Simulation summary

compound  symmetry  system  lab value  theory  remark  result
Mg2CaN2  P-3m1  As at the N position, 1 in 18  undoped Mg2CaN2 (trigonal P-3m1): band gap 3.2 eV (powder, 300 K, diffuse reflectance)  GGA-PBEsol  -  calculated widest gap near the Fermi level 1.703 eV; calculated gap between filled and empty levels 1.703 eV
YInO3  P63cm  Pb substituting for Y (site 2 of 2), 1 in 6  -  LDA  -  net spin moment of the cell 0.936 μB; largest spin moment on one atom 0.209 μB
CdNa2GeO4  I-4  neutral Ge antisite on the Na site (site 1 of 2), 40-atom cell, from the pure elements  -  r²SCAN+D3(BJ)  -  defect formation energy 4.2 eV
Zr3RuRh2  P-3m1  (10-10) surface, 8.0 Å film  -  GGA-PBEsol  -  surface energy 1.9 J/m2
ordered PbS0.75Te0.25  Pm  Sb at the Pb position (site 1 of 4), 1 in 16  -  r²SCAN+rVV10  -  lattice constant a 6.112 Å; lattice constant b 4.309 Å; lattice constant c 8.654 Å; mean distance from the doped site to its 6 nearest neighbours 3.029 Å; change in volume per atom -0.681 %
SnInCu  P42/mmc  (101) surface plane, 7.3 Å film  -  r²SCAN  -  mean distance to the nearest neighbour 2.714 Å; distance between the film's outermost nuclei 5.593 Å; shortest distance between two atoms 2.668 Å
ZnNiTi4  P4/mmm  (110) surface plane, 8.4 Å film  -  LDA  doubtful: it includes the strain energy of another functional's geometry  surface energy 2.4 J/m2
In2Zn3Se6  R3  Zr at the In position (site 2 of 2), 1 in 6  -  r²SCAN  doubtful: the moment doesn't fit the electron count, so bands are partly filled on this k-mesh  net spin moment of the cell 0.875 μB; largest spin moment on one atom 0.374 μB
As8Se3  R-3m  S at the Se position (6-fold site), 1 in 12  -  PET-OMAD-S (machine-learned potential)  doubtful: it includes the strain energy of another functional's geometry  substitution energy 0.0 eV
PdCo4  R-3m  (10-11) surface plane, 8.8 Å film  -  SevenNet-l3i5 (machine-learned potential)  -  surface energy 1.9 J/m2
SnSb4Se7  P21/m  In at the Sn position, 1 in 4  -  BEEF-vdW  -  calculated widest gap near the Fermi level 0.359 eV; calculated gap between filled and empty levels 0.000 eV
As2Te5  C2/m  neutral native Te interstitial, 35-atom cell, Te-rich  -  MS-B86bl  doubtful: it includes the strain energy of another functional's geometry  defect formation energy 1.1 eV
Ru4NbY3  P4/mmm  (110) surface plane, 4.6 Å film  -  r²SCAN  -  work function 2.9 eV
BaMgAu2Al2  P-3m1  -  -  r²SCAN  -  density of states within about 0.4 eV of the Fermi level 0.396 states/eV per atom
spinel Co2LiO4  -  -  -  PBEsol+SOC  -  density of states within about 0.4 eV of the Fermi level 0.768 states/eV per atom; largest spin moment on one atom 0.416 μB; largest orbital moment on one atom, in size 0.055 μB
IrLa4O7  C2/m  Ba at the La position (8-fold site), 1 in 12  -  GAM  -  density of states within about 0.4 eV of the Fermi level 0.361 states/eV per atom